Computed values

formula & space group & case & functional & remark & result & expt. \\
\hline
Ti3IrSi4 & Pm & +1.6% biaxial strain in the (001) plane, other dimensions held & DFT-r2SCAN & - & density of states within about 0.2 eV of the Fermi level 0.488 states/eV per atom; energy relative to the unstrained cell 8.471 meV/atom; mean in-plane stress, positive in tension 6.037 GPa & - \\
tetragonal Bi$_2$Sr$_2$MgCu$_2$O$_8$ & I4/mmm & P = 1.5 GPa & PBE+D3(BJ) & - & lattice constant a 3.683 Å; lattice constant c 30.12 Å; density 7.094 g/cm³; mean distance to the nearest neighbour 2.138 Å; shortest distance from Cu to its first shell of neighbours 1.842 Å; longest distance from Cu to its first shell of neighbours 1.842 Å & - \\
FeCrO$_4$ & - & 2D slab & PBE+U & - & density of states within about 0.2 eV of the Fermi level 0.089 states/eV per atom; spin polarisation near the Fermi level 100 %; largest spin moment on one atom 3.449 μB & - \\
tetragonal ordered AlP$_{0.5}$Sb$_{0.5}$ & P$\bar{4}$m2 & - & PBE+D4 & - & volume 24 Å³ per atom & - \\
rhombohedral Hf$_2$CN & R$\bar{3}$m & uniaxial strain ε = +1% along [100] & rSCAN & - & density of states within about 0.2 eV of the Fermi level 0.215 states/eV per atom; mean Fermi velocity 9.245 10⁵ m/s & - \\
rock-salt HfN & - & - & DFT-PBEsol & - & volume 11 Å³ per atom & volume 11.53 Å³/atom (diffraction) \\
L10 NiFe & P4/mmm & - & DFT-r2SCAN & - & density of states within about 0.2 eV of the Fermi level 0.616 states/eV per atom; mean Fermi velocity 4.927 10⁵ m/s; spin polarisation near the Fermi level -52.48 %; largest spin moment on one atom 2.910 μB & Fe0.5Ni0.5 (alloy, Fm-3m): ordered moment 2.54 μB (single crystal, for Fe, 300 K, disordered, neutron scattering) \\
rhombohedral Cd$_2$Zn$_3$Se$_2$Te$_3$ & R3m & - & DFT-PBE & - & lowest optical phonon at the zone centre (negative if imaginary) 25.49 cm⁻¹ & - \\
monoclinic OsFe$_3$B$_4$ & Pm & - & DFT-PBE & - & density of states within about 0.2 eV of the Fermi level 0.717 states/eV per atom; spin polarisation near the Fermi level -57.68 %; largest spin moment on one atom 1.656 μB & - \\
Fe2Pt3Ni3 & P-4m2 & -3% biaxial strain in the (001) plane & LDA (VWN) & - & calculated band gap 0.0 eV & - \\
orthorhombic NbTiO$_4$ & Pmn2$_1$ & using the NbWO$_4$ cell parameters & DFT-PBEsol & - & density of states within about 0.4 eV of the Fermi level 0.245 states/eV per atom & - \\
SrAl2ZrO6 & R32 & - & SCAN & - & mean electron mass 1.41 electron masses & - \\
Tl9Sb2AsS9 & P3m1 & +3% biaxial strain in the (11-20) plane, other dimensions held & RPBE & - & hole mass (harmonic mean over directions) 1.535 m_e & - \\
trigonal HfZrTi$_2$Cr$_8$ & P3m1 & - & PET-OMat-S (machine-learned potential) & - & volume 14 Å³ per atom & - \\
α-quartz SiO2 & P3221 & +1% biaxial strain in the (0001) plane & DFT-r2SCAN & doubtful: the differences between the cells may be largely numerical noise or rounding & hole mass (harmonic mean over directions) 3.304 m_e & - \\
tetragonal Ba$_2$GaTaO$_6$ & P4/mmm & - & MACE-MPA-0 (machine-learned potential) & - & energy of formation -2.8 eV per atom & - \\
monoclinic LaYTa$_2$O$_8$ & P2 & +4.5% [010]/[100] shear strain & DFT-PBE & - & mean distance to the nearest neighbour 2.003 Å; shortest distance from O to its first shell of neighbours 1.879 Å; longest distance from O to its first shell of neighbours 2.241 Å & - \\
monoclinic ordered Ta$_{0.5}$Nb$_{0.5}$O$_2$ & P2$_1$/c & under biaxial strain of +3.6% in the (100) plane & DFT-PBE & - & density of states within about 0.4 eV of the Fermi level 0.412 states/eV per atom & - \\
AuCuSn2 & P-31m & +2.4% uniaxial strain along [1-100] & DFT-PBEsol & - & mean transverse strain -0.940 % & - \\
PtOS & P4/nmm & - & DFT-PBEsol & - & density of states within about 0.2 eV of the Fermi level 0.511 states/eV per atom & - \\
rhombohedral SnSi$_4$C$_3$Ge$_2$ & R3m & - & TPSS & doubtful: it includes the strain energy of another functional's geometry & energy of formation 0.0 eV per atom & - \\
monoclinic YScIn$_2$N$_4$ & Cm & - & optB88-vdW & doubtful & hole mass (harmonic mean over directions) 0.582 m_e & - \\
monoclinic Ge$_2$Bi$_2$Te$_5$ & Cm & - & DFT-r2SCAN & doubtful: it includes the strain energy of another functional's geometry & energy of formation -0.1 eV per atom & Ge2Bi2Te5 (P-3m1): formation enthalpy -210 kJ/mol (powder, 298 K, EMF of concentration cells) \\
rhombohedral AgNO$_3$ & R3m & - & DFT-PBE & - & calculated band gap 1.7 eV & - \\
tetragonal ordered InP$_{0.5}$As$_{0.5}$ & P$\bar{4}$m2 & - & PET-OMAD-S (machine-learned potential) & - & energy of formation -0.2 eV per atom & - \\
trigonal RuIr$_3$Ni$_2$Si$_3$ & P3m1 & uniaxial [0001] strain of -3%, laterally clamped & DFT-r2SCAN & - & density of states within about 0.2 eV of the Fermi level 0.634 states/eV per atom & - \\
tetragonal Mn$_3$Co$_3$In$_2$ & P$\bar{4}$m2 & - & PET-OMat-S (machine-learned potential) & - & shear modulus (Hill average) 35.80 GPa; Young's modulus (Hill average) 96.76 GPa; elastic constant C11 121.1 GPa; elastic constant C12 106.9 GPa; elastic constant C13 97.38 GPa; elastic constant C33 132.2 GPa & - \\
tetragonal InSnTe$_2$ & P4/mmm & under biaxial strain of +1% in the (001) plane & MACE-MPA-0 (machine-learned potential) & - & volume 33 Å³ per atom & - \\
orthorhombic Nb$_2$O$_5$ & Cmmm & uniaxial strain ε = +1.2% along [100] & DFT-PBE & - & longest distance from Nb to its first shell of neighbours 2.233 Å; mean transverse strain -0.368 % & - \\
orthorhombic TiNbGa$_2$ & Pmmm & under biaxial strain of -0.75% in the (001) plane & DFT-PBE & - & volume 16 Å³ per atom & - \\
Cd3ZnTe4 & P-43m & - & Stillinger-Weber (force field) & - & volume 33 Å³ per atom & - \\
hexagonal AgAl$_3$ & P6$_3$/mmc & - & DFT-PBE & - & density of states within about 0.2 eV of the Fermi level 0.451 states/eV per atom & - \\